lonsdaleite (C) in P63/mmc by PBEsol => ρ$_{calc}$ 3.542 g/cm3, average nearest-neighbor distance 1.535 Å, a-axis lattice constant 2.500 Å, lattice parameter c 4.162 Å, average nearest-neighbor distance at the 4-coordinate C site 1.541 Å [experimental value: a = 2.49, c = 4.144 Å (diffraction); C (phase not stated): density = 3.52 g/cm³ (single crystal, 298 K, listed as crystal)]
BaSrHfZrO$_6$ in F-43m by PBE => ρ$_{calc}$ 6.664 g/cm3, average nearest-neighbor distance 2.268 Å, a-axis lattice constant 8.381 Å, average nearest-neighbor distance at the 6-coordinate Zr site 2.097 Å